- MgCr2Te4 (space group Fd-3m): r2SCANh theoretical widest gap near the Fermi level 0.754 eV, theoretical gap between filled and empty levels 0.754 eV, largest spin moment on one atom 3.383 μB
- Sr2Rh3Sn (space group R-3m): M06-SX density of states within about 0.4 eV of the Fermi level 0.343 states/eV per atom
- RhCoP (space group P4/nmm), (100) surface, 3.5 Å thin film: PBEsol surface energy 2.20 J/m²
- Li8Pb3 (space group C2/m): optB86b-vdW (remark: doubtful: it includes the strain energy of another functional's geometry) formation energy -0.34 eV per atom
- BeCd3Te4 (space group I-42m), (100) surface, 9.4 Å thin film: HSE06 surface energy 0.71 J/m²
- Ca2Au4SO7 (space group P1), two dopants in close proximity: optB86b-vdW (remark: doubtful: it includes the strain energy of another functional's geometry) interaction energy of the pair (negative for attraction) -0.441 eV
- AgRh5Se8 (space group I-4m2), neutral Rh vacancy defect (v_Rh) (6-fold site), 28-atom supercell: r2SCAN+SOC density of states within about 0.4 eV of the Fermi level 0.522 states/eV per atom
- zircon-type scandium vanadate: HSE06 theoretical widest gap near the Fermi level 4.168 eV, theoretical gap between filled and empty levels 4.168 eV; vs lab value: optical gap = 3.49 eV (77 K, lowest band of the luminescence excitation spectrum)
- VGe2 (space group I4/mmm), neutral V vacancy, 27-atom cell: r2SCAN density of states within about 0.4 eV of the Fermi level 0.580 states/eV per atom
- Ti3Sn (space group Pm-3m), Nb substituting for Sn, 1 in 8: r2SCAN+rVV10 substitution energy 1.36 eV
- Be3Nb (space group R-3m), Hf substituting for Nb (16-fold site), 1 in 12: HSE06 (remark: doubtful: it includes the strain energy of another functional's geometry) substitution energy 0.61 eV
- Ra2LaOsO6 (space group Fm-3m), (110) surface, 6.1 Å film: r2SCAN (remark: not the ground state) ionization energy 2.81 eV
- TaNi2Al3 (space group P4/mmm): PET-OMat-S (machine-learned potential) (remark: without LO-TO splitting) highest zone-center phonon 342 cm⁻¹
- Zr2Sn3S5Se5 (space group Cm), two-dimensional structure, layer count 2: HISS theoretical band gap 1.05 eV
- SrIrCoO6 (space group P312), (11-20) surface, 7.6 Å thin film: PBEsol (remark: doubtful) mean distance to the nearest neighbour 1.865 Å, distance between the film's outermost nuclei 7.416 Å, shortest distance between two atoms 1.660 Å
- Ca5ZnIn4, (110) surface slab, thickness ~8 Å, Al replacing the outermost In atoms: PBEsol density of states within about 0.2 eV of the Fermi level 0.781 states/eV per atom